Crystal & Space group & System & Method & Remark & Result & expt. \\
\hline
IrGe (iridium germanide) & Pnma & - & r2SCAN meta-GGA & - & density 14.03 g/cm³; mean distance to the nearest neighbour 2.483 Å; lattice constant a 5.575 Å; lattice constant b 3.573 Å; lattice constant c 6.293 Å; mean distance from Ge to its 10 nearest neighbours 2.822 Å & a = 5.6, b = 3.494, c = 6.287 Å (295 K, powder X-ray diffraction, on the paper's own axes) \\
HfSSe & - & free-standing 2D crystal & GLLB-SC & - & theoretical band gap 1.7 eV & - \\
TaNbCo3Ru & P2/m & 1 + 1 superlattice & DFT (PBEsol) & - & density 11.80 g/cm³; mean distance to the nearest neighbour 2.509 Å; lattice constant a 4.838 Å; lattice constant b 4.741 Å; lattice constant c 6.772 Å; β of the conventional cell 91.70 ° & - \\
MgCdTe2 & P4/mmm & 1 + 1 superlattice & optB88-vdW & - & volume 28 Å³ per atom & - \\
RbScSeS & Pc & 2 + 2 superlattice & PET-OMAD-S (machine-learned potential) & - & formation energy -1.7 eV per atom & - \\
KAu2P & I-42d & - & HSE03 & - & theoretical band gap 1.3 eV & - \\
HfTiFe4Al2 & P4/mmm & 1 + 1 superlattice & DFT (PBEsol) & - & formation energy -0.5 eV per atom & - \\
ZrHfCrSe (zirconium hafnium chromium selenide) & Pmma & 2 + 2 superlattice & r2SCAN meta-GGA & - & density 8.747 g/cm³; mean distance to the nearest neighbour 2.710 Å; lattice constant a 8.646 Å; lattice constant b 3.511 Å; lattice constant c 10.02 Å; mean distance from Hf to its 10 nearest neighbours 2.979 Å & - \\
intermetallic Ru2CuAl2 & I4mm & - & r2SCAN meta-GGA & - & theoretical band gap 0.0 eV & - \\
intermetallic LaCd3 & Fm-3m & - & DFT (PBEsol) & - & density 8.220 g/cm³; mean distance to the nearest neighbour 3.149 Å; lattice constant a 7.273 Å; mean distance from La to its 8 nearest neighbours 3.149 Å & - \\
ZrCrV4C2 (zirconium chromium vanadium carbide) & Amm2 & 1 + 1 superlattice & revTPSS & doubtful: it includes the strain energy of another functional's geometry & formation energy -0.3 eV per atom & - \\
Hg2Cd2S2TeSe & R3m & 2 + 2 superlattice & MACE-MPA-0 (machine-learned potential) & - & formation energy -0.4 eV per atom & - \\
Mo3MnInSnC2 & P3m1 & 2 + 2 superlattice & DFT (PBEsol) & - & spin polarisation near the Fermi level -16.66 %; largest spin moment on one atom 1.901 μB & - \\
RbTlF2 (rubidium thallium fluoride) & Pmmn & 2 + 2 superlattice & r2SCAN+rVV10 & - & formation energy -2.4 eV per atom & - \\
lautite (CuAsS) & Pnma & - & PET-OMAD-S (machine-learned potential) & - & formation energy -0.2 eV per atom & formation enthalpy = -64.3 kJ/mol (at 298 K, by electromotive force measurements) \\
InSb2Te4 & - & free-standing 2D crystal, two layers, parallel, Te over Te & optPBE-vdW & - & work function 4.9 eV & - \\